Computed values

PBEsol predicts that AgCrZrS4 (#10) (fixed AgCrZrSe4 cell) has a total magnetic moment per atom of 0.43 μB per atom.
r2SCAN predicts that Cs2Rb2Mn2O5 (#15) has a total magnetic moment per atom of 0.73 μB per atom.
RPBE gives HfFe5Sn2Ge2 (#8) a total magnetic moment per atom of 0.85 μB per atom.
PBE predicts that BaFeO3 (#221) has a total magnetic moment per atom of 0.72 μB per atom. When BaFeO3 (Pm-3m) is measured, the saturation moment per atom is 0.7 μB (cubic perovskite, powder, in a saturating field, magnetisation).
LDA predicts that Mn2P2S3Se3 (Cm) (-0.5% biaxial strain in the (001) plane) has a total magnetic moment per atom of 0.00 μB per atom.
PBEsol predicts that Co (Im-3m) has a total magnetic moment per atom of 1.74 μB per atom. Experimentally, it has a saturation moment per atom of 1.41 μB (bcc).
PBEsol gives TiOF (R-3m) (+0.5% biaxial strain in the (0001) plane) a total magnetic moment per atom of 0.33 μB per atom.
PBE+D3(BJ) predicts that VW2NbS8 (Pmm2) (+0.75% biaxial strain in the (010) plane) has a total magnetic moment per atom of 0.02 μB per atom.
PBEsol predicts that Pb2SbVO6 (Pmm2) has a total magnetic moment per atom of 0.07 μB per atom.
PBE predicts that RuCo5 (#10) (uniaxial [010] strain of +0.5%) has a total magnetic moment per atom of 1.40 μB per atom.
WC gives WVO4 (#65) a total magnetic moment per atom of 0.31 μB per atom.
HSE06 predicts that a two-dimensional (2D) nanosheet of VNi3Te8 (strained +2.25% along both in-plane axes) has a total magnetic moment per atom of 0.14 μB per atom.